Calculated properties

According to PET-MAD-S 1.6 (machine-learned potential), a (11-20) slab of In2PAs [P-6m2, No. 187] (film thickness 9.7 Å) has a specific surface energy of 0.53 J m-2.
According to DFT-PBEsol, GaAl3O4 [C2, No. 5] (remark: doubtful) has an electron effective mass m* of 0.87 mₑ.
According to mBEEF, a (101) slab of La2Sb [P4/nmm, No. 129] (film thickness 16.4 Å) has a work function Φ of 2.47 eV.
According to DFT-PBEsol, a (001) film of RuIr3Co (about 10 Å thick (on the ordered crystal's own axes), with Cu for the outermost Ir) has an electronic density of states near the Fermi level (within about 0.2 eV) of 1.339 states/eV per atom, a degree of spin polarisation around EF of 3.23 % and a max. atomic spin moment ms of 1.449 μ_B.
At the DFT-r2SCAN level, Zn3Ni2Nb [P4/mmm, No. 123] shows an electronic density of states near the Fermi level (within about 0.4 eV) of 0.513 states/eV per atom.
At the DFT-HSE06 level, the (101) surface of GdPdSb2 [P4/nmm] (8.0 Å film) shows an electronic density of states near the Fermi level (within about 0.2 eV) of 0.360 states/eV per atom, a degree of spin polarisation around EF of 10.24 % and a max. atomic spin moment ms of 7.139 μ_B.
According to r2SCAN+SOC, WBaN3 [C2/m, No. 12] (remark: doubtful: it includes the strain energy of another functional's geometry) has a heat of formation of -0.77 eV/atom.
At the MACE-MPA-0 (machine-learned potential) level, the (110) surface of LiTlZnSe2 [C2/m] (11.6 Å film) shows a specific surface energy of 0.37 J m-2.
At the rVV10 level, a 2D form of Mo2WS6 [Cm, No. 8] (thickness 1 layer) shows an EA of 4.46 eV.
At the DFT-PBEsol level, nickel at the copper position in Ir4Cu3CaO12 [Im-3, No. 204] (1 of 6 replaced) shows a substitution energy E_sub of -0.46 eV.
According to DFT-HSE06, Ga3InAs4 [Pm-3m, No. 221] (remark: doubtful: the cell and its end members may not have kept one structure) has a mixing energy relative to InAs and GaAs in the Fm-3m structure of 33.62 meV per atom.
At the DFT-PBEsol level, a (100) slab of Pd6MnMg [I4mm, No. 107] (film thickness 3.9 Å) shows a specific surface energy of 1.80 J m-2.
At the DFT-r2SCAN level, a (11-20) slab of PtRh2Ir [R-3m, No. 166] (film thickness 5.4 Å) shows an average nearest-neighbor distance of 2.564 angstrom, an extent of the slab's atomic coordinates along the surface normal of 3.941 angstrom and a minimum atomic pair distance r_min of 2.519 angstrom.
At the DFT-PBEsol level, tetragonal Fe2BaAs2 shows an electronic density of states near the Fermi level (within about 0.4 eV) of 0.819 states/eV per atom.
According to BEEF-vdW, SnMn3C [Cmcm, No. 63] has an electronic density of states near the Fermi level (within about 0.4 eV) of 0.671 states/eV per atom, a degree of spin polarisation around EF of -28.63 % and a max. atomic spin moment ms of 2.792 μ_B. In experiments on SnMn3C (cubic antiperovskite, Pm-3m), the ordered moment is 2.4 μB (powder, for Mn, neutron diffraction).
According to OFR2, InP [P4_2/mnm, No. 136] has a calculated smallest valence-to-conduction band gap at the same k-point of 0.834 eV. Experimentally, InP (sphalerite, F-43m) has a band gap of 1.35 eV (at Γ).
According to BEEF-vdW, a (010) slab of Zr2S3 [C2/m, No. 12] (film thickness 5.4 Å) (remark: doubtful: it includes the strain energy of another functional's geometry) has a specific surface energy of 0.64 J m-2.
According to r2SCAN+SOC, a (100) slab of Ga2InN2As [Imm2, No. 44] (film thickness 6.9 Å) (remark: doubtful: it includes the strain energy of another functional's geometry) has a specific surface energy of 0.67 J m-2.
According to DFT-r2SCAN, Mo5Ti5Ge3Si3 [Cm, No. 8] has a lattice parameter a of 9.103 angstrom, a lattice parameter b of 9.089 angstrom and a c lattice constant of 7.369 angstrom.
At the DFT-HSE06 level, silver at the platinum position in L12 Pt3V (1 of 24 replaced) shows an electronic density of states near the Fermi level (within about 0.4 eV) of 0.458 states/eV per atom, a degree of spin polarisation around EF of 25.20 %, a M_tot per cell of 12.04 μ_B and a max. atomic spin moment ms of 1.901 μ_B.
According to r2SCAN+D3(BJ)-ATM+SOC, Lu2S2Te [Immm, No. 71] (remark: doubtful: it includes the strain energy of another functional's geometry) has a heat of formation of -2.12 eV/atom.
At the r2SCAN+SOC level, Pt3TiSi6 [P3m1, No. 156] shows an electronic density of states near the Fermi level (within about 0.2 eV) of 0.372 states/eV per atom.
According to vdW-DF, the (11-20) surface of FeIr2Pd [R-3m] (8.1 Å film) (remark: doubtful: it includes the strain energy of another functional's geometry) has a specific surface energy of 2.29 J m-2.
At the DFT (LDA) level, a (001) slab of Sn4Ag3 [C2/m, No. 12] (film thickness 16.6 Å) shows a work function Φ of 4.47 eV.